Ac4O4BrCl3 (I4mm) | MACE-MPA-0+D3(BJ) (machine-learned potential) | volume per atom: 20.9 Å³/atom
LiPbOI(010) surface (C2/m, #12), 10.1 Å slab | r2SCAN+rVV10 | calculated E$_{gap}$: 2.98 eV
Mg$_2$CoZnO$_4$ (Pmm2, #25), antimony at the cobalt position, 1/4 substitution | DFT (PBEsol) (remark: doubtful: the moment doesn't fit the electron count, so bands are partly filled on this k-mesh) | total magnetization of the cell: 2.787 μ_B | largest local spin magnetic moment μ$_{spin}$: 2.318 μ_B
TaNb$_2$C$_3$(010) surface (Immm, #71), 9.0 Å slab | DFT (r2SCAN) (remark: doubtful: it includes the strain energy of another functional's geometry) | specific surface energy: 1.57 J/m²
Cs$_6$CuAgO$_2$ (P$\bar{6}$m2, #187) | DFT (LDA) | ΔH$_f$: -0.56 eV/atom
GeSb2Te4 (R3m), sheet, 2 layers | DFT (LDA) (remark: doubtful) | vacuum work function: 5.46 eV
FePtSi$_4$(11$\bar{2}$0) surface (R$\bar{3}$m, #166), 3.8 Å slab | DFT (PBEsol) (remark: doubtful) | vacuum work function: 4.78 eV
chalcopyrite copper aluminum diselenide (I$\bar{4}$2d, #122) | DFT (PBE) | volume per atom: 22.2 Å³/atom; vs expt.: volume 21.54 Å³/atom (diffraction)
ordered Cd$_{0.5}$Zn$_{0.5}$Se (R3m, #160) | DFT (r2SCAN) | a: 4.159 Å | unit cell dimension c: 20.61 Å
TaW (Cmme, #67) | PET-OMAD-S (machine-learned potential) | volume per atom: 16.6 Å³/atom
BaAl$_2$Te$_4$(100) surface (I422, #97), 8.5 Å slab | rev-vdW-DF2 (remark: doubtful: it includes the strain energy of another functional's geometry) | specific surface energy: 0.30 J/m²
PtAs$_2$ (platinum diarsenide), slab cut parallel to the (001) plane, ~11 Å thick | DFT (LDA) | near-Fermi-level density of states (DOS, window half-width ≈ 0.2 eV): 0.409 states/eV per atom
AlN (aluminum nitride), slab cut parallel to the (001) plane, ~10 Å thick, outermost Al replaced by B | r2SCAN+rVV10 | near-Fermi-level density of states (DOS, window half-width ≈ 0.2 eV): 0.095 states/eV per atom
NiIn$_2$ (Fm$\bar{3}$m, #225) | DFT (r2SCAN) | a: 6.170 Å
Ge$_3$C (P3m1, #156), neutral germanium self-interstitial, supercell size: 32 atoms | DFT (PBE) | near-Fermi-level density of states (DOS, window half-width ≈ 0.4 eV): 0.204 states/eV per atom
fcc copper(311) surface, 7.5 Å slab | DFT (PBE) | near-Fermi-level density of states (DOS, window half-width ≈ 0.2 eV): 0.294 states/eV per atom